Calculated properties

We ran PBEsol on Bi3GaIn2 (Cm) and found that its cell volume per atom is 27.9 Å³/atom.
We ran PBEsol on Al3RuSn2Zr3 (P-62m) and found that its elastic stiffness c33 is 200.1 GPa, its elastic stiffness c44 is 84.37 GPa, its VRH Poisson's ratio is 0.300, its longitudinal sound velocity vl (polycrystalline) is 5.254 km/s, its isotropic aggregate VS is 2.809 km/s and its elastic Debye temperature θD is 349.7 K.
When Na3Ir3Se5S (Cm) is calculated with PET-OMAD-S (machine-learned potential), the GH is 29.43 GPa, the polycrystalline Young's modulus (Hill) is 75.94 GPa, the ω_max(Γ) of the simulation cell is 305.4 cm^-1, the mixing energy relative to NaIrS2 and NaIrSe2 in the R-3m structure is 5.316 meV/atom, the VRH Poisson's ratio is 0.290 and the longitudinal sound velocity vl (polycrystalline) is 3.631 km/s.
We ran HSE06 on Pd5Rh (P4/mmm) (-3% biaxial strain parallel to (100), zero out-of-plane strain) and found that its calculated Eg is 0.00 eV.
When AsB2Ga2Sb3 (R3m) is calculated with HSE06, the calculated Eg is 0.45 eV.
When Ag3PO4 (I-42m) is calculated with M08-SO, the calculated min. direct gap is 5.274 eV.
We ran PET-MAD-S 1.6+D3(BJ) (machine-learned potential) on HKTe (P1) (remark: doubtful) and found that its cell volume per atom is 28.3 Å³/atom.
We ran r²SCAN on In2Li2Se3Te (C2) and found that its CBM effective mass is 0.24 m₀.
We ran HSE06 on F5GaIn2 (I4mm) (+1% strain applied along the [110] axis) and found that its calculated Eg is 3.36 eV.
When Y2ZrAl6 (P6/mmm) (on the lattice of Sc2ZrAl6) is calculated with HSE06, the calculated Eg is 0.00 eV.
When AlGaIn2O6 (P-6m2) is calculated with PBE0-1/3, the calculated Eg is 5.02 eV.
When CsRbK2OI2 (I4mm) is calculated with PET-MAD-S 1.6 (machine-learned potential), the elastic stiffness c44 is 5.00 GPa and the VRH Poisson's ratio is 0.242.
When Ba2CaB2Se6 (C2/m) is calculated with HSE06, the D_calc is 4.396 g/cm3, the avg. NN distance rNN is 2.294 Å, the length of lattice vector a is 12.03 Å, the lattice parameter b is 6.887 Å, the c-axis lattice parameter is 8.420 Å and the ∠(a, c) of the conventional cell is 118.7 deg.
We ran r²SCAN on Cd2HgMg2Te5 (R3m) and found that its formation energy per atom is -0.69 eV atom⁻¹.
We ran HSE06 on BaSSe3Sr5Te2 (Cm) (-1.6% strain applied along the [100] axis) and found that its lowest optical phonon frequency at Γ (imaginary shown as negative) is 49.71 cm^-1.
We ran PBEsol on B19 PdTi and found that its cell volume per atom is 15.1 Å³/atom. When PdTi (Pm-3m) is measured, the volume is 16.08 Å³/atom (diffraction).
When Hg4SSe2Te (R3m) is calculated with HSE06, the formation energy per atom is -0.27 eV atom⁻¹.
When KScTe2 (P-3m1) is calculated with r²SCAN, the cell volume per atom is 33.0 Å³/atom.
When MgPd2V (P4/mmm) is calculated with optB86b-vdW (remark: doubtful: it includes the strain energy of another functional's geometry), the formation energy per atom is -0.40 eV atom⁻¹.
When PtV5 (C2/m) (cell parameters taken from Ta5Pt) is calculated with PBEsol, the near-Fermi-level density of states (DOS, window half-width ≈ 0.2 eV) is 1.144 states/eV per atom.
We ran PBEsol on Nb2PtZr (P42/mmc) and found that its near-Fermi-level density of states (DOS, window half-width ≈ 0.2 eV) is 0.735 states/eV per atom, its GH is 89.79 GPa, its polycrystalline Young's modulus (Hill) is 233.8 GPa, its elastic stiffness c11 is 382.4 GPa, its elastic stiffness c12 is 120.6 GPa and its elastic stiffness c13 is 103.7 GPa.
We ran PBEsol on HfIrMgTl (F-43m) and found that its bulk modulus B0 is 144 GPa.
We ran PET-OMAD-S (machine-learned potential) on Sc2InAlN4 (P3m1) and found that its formation energy per atom is -1.20 eV atom⁻¹.
When AlCu4GaS6 (Cm) (biaxially strained by +1.2% in the (001) plane) is calculated with r²SCAN, the lowest optical phonon frequency at Γ (imaginary shown as negative) is 71.05 cm^-1.